Simulation summary

| Compound | Symmetry | Case | Functional | Remark | Result | measured |
|---|---|---|---|---|---|---|
| Pb2MgSnSe4 | P2/m, monoclinic | +0.75% uniaxial strain along [010] | r2SCAN+rVV10+SOC | - | strain energy 0.284 meV per atom; uniaxial stress (+ tensile, − compressive) 0.465 GPa | - |
| YRh | P6_3/mmc, hexagonal | - | r2SCAN meta-GGA | - | formation energy per atom -0.81 eV per atom | YRh (Pm-3m): formation enthalpy = -0.7887 eV/atom (powder, direct synthesis calorimetry at 1473 K) |
| MnP-type PdSi | - | -1.2% biaxial strain in the (100) plane | PET-OMat-S (machine-learned potential) | - | strain energy 2.719 meV per atom; avg. in-plane stress (+ = tension) -2.381 GPa | - |
| SrMg3Cd2 | P6/mmm, hexagonal | - | HSE12 | - | theoretical electronic band gap 0.00 eV | - |
| Lu4S3O4 | Amm2 | - | r2SCAN+D3(BJ) | - | static k value 17.2 | - |
| HfCl2Br2 | P2/c, monoclinic | - | PET-OMat-S+D3(BJ) (machine-learned potential) | - | formation energy per atom -1.93 eV per atom | - |
| TiIrAg2 | P4/mmm | - | DFT-LDA | - | formation energy per atom -0.10 eV per atom | - |
| MgScNO | P4/mmm, tetragonal | at 7.5 GPa | PET-OMAD-S (machine-learned potential) | without LO-TO splitting | top zone-centre optical mode 568 cm⁻¹ | - |
| Zr2Ru3GeSi3 | Amm2, orthorhombic | - | HSE06 hybrid DFT | - | N(E) within ~0.2 eV of E_F 0.320 states/eV per atom | - |
| ScPtCuZn | F-43m, cubic | - | DFT (PBEsol) | - | cell volume per atom 15.0 Å^3/atom | - |
| Ca2Pt3Au3Al4 | Cmmm, orthorhombic | - | r2SCAN+D3(BJ)-ATM | doubtful | N(E) within ~0.4 eV of E_F 0.419 states/eV per atom | - |
| Ti3Zn2CuGa6 | C2/m | - | PET-OMat-S (machine-learned potential) | - | shear modulus (VRH average) 60.61 GPa; VRH Young's modulus 151.6 GPa; Γ-point frequency of the computational cell's topmost phonon branch 274.3 cm⁻¹; energy relative to the composition-weighted average of TiZnGa2 and TiCuGa2 in their P4/mmm forms -11.30 meV per atom; VRH Poisson's ratio 0.251; isotropic aggregate V_P 5.126 km s⁻¹ | - |